Computed values

compound & symmetry & case & experiment & theory & remark & result \\
\hline
CrYB$_{4}$ & Pbam, orthorhombic & temperature: 300 & - & Boltzmann equation in PBEsol & - & average fractional linewidth Γ/ω at room temperature from the phonon BTE with PBEsol force constants 0.30 %; ratio of off-diagonal to total phonon thermal conductivity at room temperature in a PBEsol BTE calculation 0.48 % \\
Ga$_{3}$Mn$_{5}$ (11-21) & P6$_{3}$/mcm, hexagonal & - & - & r2SCAN & - & surface energy per unit area 1.60 J/m² \\
BaSrFe4O8 & P-31m & - & - & Boltzmann equation in the hybrid HSE06 & without scattering by spins & κ$_{L}$ anisotropy (max/min) at room temperature from the HSE06 phonon BTE 1.32; lowest directional lattice thermal conductivity at room temperature from the Boltzmann transport equation with HSE06 1.11 W/m-K; average lattice thermal conductivity at room temperature (HSE06) 1.35 W/m-K \\
NiCuO$_{2}$ & C2/m, monoclinic & - & - & HSE06, on the structure from r2SCAN+U, of the electrons alone, at long wavelengths & - & birefringence Δn 0.360; n 2.349 \\
Re$_{2}$SeS$_{3}$ & P-1, triclinic & - & - & AMSET without the carriers' screening of phonons (r2SCAN's bands fitted to HSE06's, with spin-orbit coupling) & - & relative contribution of polar optical phonons to electron scattering in the pure crystal at 600 K 60 %; best-to-worst-axis S²σ ratio at 600 K from AMSET, at the electron concentration that maximizes the best-axis S²σ 7.5; maximum n-type power factor along the best axis at 600 K (AMSET) 38.2 μW/(cm K²); σ (AMSET, n$_{e}$ = 10¹⁹ cm⁻³, T = 600 K) 114 S/cm; electron mobility at n = 10¹⁹ cm⁻³ and 600 K (AMSET) 71 cm²/(V s) \\
Ba3SrNb2O9 & P63/m & - & - & HSE06 & - & formation energy per atom -3.01 eV atom⁻¹ \\
V$_{4}$NiCuO$_{12}$ & C2, monoclinic & - & - & r2SCAN+U & the magnetic order is undecided & magnetic moment 0.17 μ_B/atom \\
Zr$_{3}$Ba$_{4}$S$_{10}$ & P2$_{1}$/c, monoclinic & - & - & r2SCAN+rVV10 & - & atomic volume 26.1 A^3/atom \\
Mg2Hg & Pnma & - & volume = 21.05 Å³/atom (diffraction) & PBEsol & - & atomic volume 20.8 A^3/atom \\
zinc-blende aluminium arsenide & F-43m, cubic & - & - & G0W0 from r2SCAN, with spin-orbit coupling where it matters, at 300 K & - & valence-band density of states mass from G₀W₀ 0.99 m₀ \\
MnAs$_{2}$S$_{4}$ & C2/m, monoclinic & - & - & r2SCAN+rVV10 & - & ρ$_{calc}$ 3.72 g/cc; energy above the convex hull of competing phases 30 meV/atom; cohesive energy 3.54 eV atom⁻¹ \\
PdBa$_{4}$O$_{6}$ & R-3c, rhombohedral & - & - & perturbation theory (r2SCAN) & - & ε$_{inf}$ specified in the AMSET settings 4.8 \\